| Compound | Symmetry | Case | Functional | Remark | Result | observed |
|---|---|---|---|---|---|---|
| SrCaPbFeO6 | F-43m | - | DFT-PBE | - | max. atomic spin moment ms 2.807 Bohr magnetons | - |
| Ni2NbSc | Pm | +3% strain applied along the [001] axis | MACE-MPA-0 (machine-learned potential) | - | ΔE vs. the undeformed cell 2.875 meV/atom; longitudinal stress in uniaxial tension (+) or compression (−) 2.264 GPa | - |
| TaPb2FeO6 | Fm-3m | biaxially strained by +2% in the (111) plane, cell otherwise fixed | WC | doubtful | magnetic moment 0.50 μB/atom | - |
| Mn3CoLi2O8 | R-3m | - | RPBE | - | theoretical band gap Eg 0.00 eV | - |
| RbPbI2Br | P4/mmm | - | DFT-PBE | doubtful: it includes the strain energy of another functional's geometry | relative total energy (Pmmm phase taken as zero) -12.44 meV/atom | - |
| pyrite-type PdSe2 | - | - | DFT-PBEsol | - | bulk modulus B 95 GPa | - |
| Ga2MgS2Se2 | C2 | biaxially strained by +1.5% in the (001) plane | HSE06@PBE | - | theoretical band gap Eg 3.19 eV | - |
| zinc-blende GaSb | F-43m | - | MS2 | - | effective mass of electrons 0.02 m₀ | electron mass = 0.042 m_e (averaged) |
| In4Te2SeS | P3m1 | biaxially strained by -1% in the (0001) plane | PBE+D3(BJ) | - | lowest optical-branch frequency at the BZ center (negative for an imaginary mode) 17.51 cm-1 | - |
| Hf3CN2 | C2/m | biaxially strained by -3% in the (001) plane | AM05 | - | mean atomic volume 11.1 Å3/atom | - |
| Cd4Se3Te | P3m1 | +3% strain applied along the [0001] axis | PET-OMat-S+D3(BJ) (machine-learned potential) | without LO-TO splitting | highest-frequency Γ mode without LO–TO splitting 190 cm-1 | - |
| Na4AgCl5 | Immm | - | DFT-PBE | doubtful | mh* (harmonic average over directions) 1.562 m₀ | - |
| SiGe5 | I-4m2 | - | DFT-r2SCAN | - | mean atomic volume 22.3 Å3/atom | - |
| GaBeCo2 | Fm-3m | in the unit cell of Co2MnGa | DFT-PBEsol | doubtful | DOS within ~0.2 eV of EF 0.590 states/eV per atom | - |
| Rb4Cl3Br | Pmmm | - | MACE-MPA-0 (machine-learned potential) | - | G_Hill 9.07 GPa; Young's modulus E in the Hill approximation 22.62 GPa; polycrystalline Poisson's ratio ν (Hill average) 0.247; polycrystalline longitudinal sound velocity 2.856 km s⁻¹; polycrystalline transverse sound velocity 1.656 km s⁻¹; elastic-constant Debye temperature TD 170.3 K | - |
| InKSe2 | I-42d | biaxially strained by -2% in the (001) plane | DFT-PBE | - | lattice constant a 7.419 Å; unit-cell parameter c 10.09 Å; crystal density 3.729 g cm⁻³; mean NN distance 2.777 Å; shortest center-to-vertex distance in the K coordination polyhedron 3.256 Å; maximum distance from K to its first-shell neighbors 3.256 Å | - |
| L12 PdCu3 | Pm-3m | +1% biaxial strain in the (111) plane | MEAM (force field) | - | ΔE vs. the undeformed cell 2.030 meV/atom; ⟨σ∥⟩ (tension positive) 2.613 GPa | - |
| TaGeSi | I4mm | +2% strain applied along the [110] axis | DFT-r2SCAN | - | mean atomic volume 15.5 Å3/atom | - |
| L12 Al3Sc | - | P = 12 GPa | DFT (LDA) | - | DOS within ~0.2 eV of EF 0.290 states/eV per atom; mean Fermi speed 7.822 10⁵ m/s | - |
| TaSi2 | Fm-3m | - | DFT (LDA) | - | density of states at the Fermi level 0.820 states/eV per atom; mean Fermi speed 5.448 10⁵ m/s | - |
| FeCl3 | - | two-dimensional crystal | rSCAN | not the ground state | magnetic moment 1.25 μB/atom | - |
| Ga5NP3As | Imm2 | - | DFT-PBEsol | - | mean atomic volume 18.5 Å3/atom | - |
| AgHgAsS3 | Cc | -4.5% biaxial strain in the (001) plane, other dimensions held | DFT (LDA) | doubtful | mh* (harmonic average over directions) 0.751 m₀ | - |
| Bi2Sb2S3Se3 | R3m | +1.5% strain applied along the [1-100] axis | revPBE+D3 | doubtful: the gap is so narrow that the bands may be inverted | mh* (harmonic average over directions) 0.235 m₀ | - |
| NbFeO2Se2 | P2/m | spin polarisation off | DFT-PBE | doubtful | DOS within ~0.4 eV of EF 0.698 states/eV per atom | - |
| NbSSe | - | two-dimensional crystal, ΔL/L0 = +4.5% along the in-plane direction orthogonal to a shortest lattice vector, other dimensions clamped | CHGNet 0.3.0 (machine-learned potential) | - | ΔE vs. the undeformed cell 9.831 meV/atom; uniaxial stress (tension positive) 2.182 N/m | - |
| ScLuO3 | I4/mcm | in the unit cell of BiScO3 | MACE-MPA-0 (machine-learned potential) | without LO-TO splitting | highest-frequency Γ mode without LO–TO splitting 705 cm-1 | - |
| CdCaGeSe3 | P-6 | - | DFT-PBE | without LO-TO splitting | highest-frequency Γ mode without LO–TO splitting 173 cm-1 | - |
| Al4SeS3 | P3m1 | in the unit cell of Ga4SeS3 | DFT-r2SCAN | - | effective mass of electrons 0.48 m₀ | - |
| Zr2Ta3N5 | R-3m | - | MACE-MPA-0 (machine-learned potential) | - | elastic constant C44 103.9 GPa; polycrystalline Poisson's ratio ν (Hill average) 0.406; polycrystalline longitudinal sound velocity 5.805 km s⁻¹; polycrystalline transverse sound velocity 2.305 km s⁻¹; elastic-constant Debye temperature TD 345.3 K | - |
| Zn4HgS3Se2 | Cm | biaxially strained by -1% in the (0001) plane | HSE06@PBE | - | theoretical lowest direct band-gap energy E_dir 1.079 eV | - |
| Rh | Fm-3m | - | GFN1-xTB (tight binding) | - | G_Hill 83.35 GPa; Young's modulus E in the Hill approximation 218.5 GPa; elastic constant C11 295.5 GPa; elastic constant C12 140.9 GPa; elastic constant C44 87.65 GPa | shear modulus = 147 GPa (fcc), Young's modulus = 386.4 GPa (fcc), C11 = 413 GPa (fcc, 300 K), C12 = 193.5 GPa (single crystal, 300 K), C44 = 184 GPa (single crystal) |